AgCd3Hf3F20 (P63/m): calculated and measured properties

Volume
- calculated, DFT-r2SCAN: 14.91 Å³/atom
- experiment: 14.67 Å³/atom (diffraction)